DFT-r2SCAN run on Pd (Fm3̄m) finished: average DOS within approximately ±0.2 eV of the Fermi level = 2.026 states/eV per atom, average vF = 2.970 10⁵ m/s
vdW-DF-cx run on Ni₉In₃C (P4/mmm) finished: calculated bandgap energy = 0.00 eV
DFT-PBE run on ordered Hf₀.₅Zr₀.₅O₂ (Pc) finished: calculated bandgap energy = 3.97 eV
PW91 run on hexagonal diamond Si finished: cell volume per atom = 20.5 Å^3/atom; vs lab value: Si (Fd-3m): volume = 20.02 Å³/atom (diffraction)
PBE+U run on HgCoVO₄ (Cmcm) finished: maximum atom-resolved spin moment = 2.740 μ_B
DFT-PBE run on FeBC (P6₃mc), +1% biaxial strain in the (11-20) plane, other dimensions held finished: average DOS within approximately ±0.2 eV of the Fermi level = 0.398 states/eV per atom, spin polarization near the Fermi level = -27.66 %, maximum atom-resolved spin moment = 2.582 μ_B, energy difference ΔE with respect to the unstrained lattice = 2.054 meV/atom, half-trace of the in-plane stress tensor (compression negative) = 4.527 GPa
DFT (LDA) run on ordered ZnGa₀.₅Al₁.₅O₄ (Cm) (remark: doubtful) finished: hole eff. mass (directional harmonic avg.) = 1.593 m_e
DFT-r2SCAN run on ordered Mn₂In₀.₅Al₀.₅C (P6̄m2), on the lattice of Ti4InAlC2 finished: magnetization M = 1.37 μB per atom
DFT-PBEsol run on WMo3N4 (P-3m1) (remark: doubtful: it includes the strain energy of another functional's geometry) finished: ΔE relative to the P6̄m2 configuration = -36.29 meV/atom
DFT-r2SCAN run on LaNbO₄ (Cmmm), on the lattice of YNbO4 finished: average nearest-neighbor distance = 1.991 Å, average La-site bond length (6 nearest neighbors) = 2.283 Å
DFT-PBE run on α-Al finished: cell volume per atom = 16.5 Å^3/atom; vs lab value: volume = 16.41 Å³/atom (diffraction)
LDA (VWN) run on Fe₃CoMnNi (P4mm) (remark: doubtful) finished: magnetization M = 0.64 μB per atom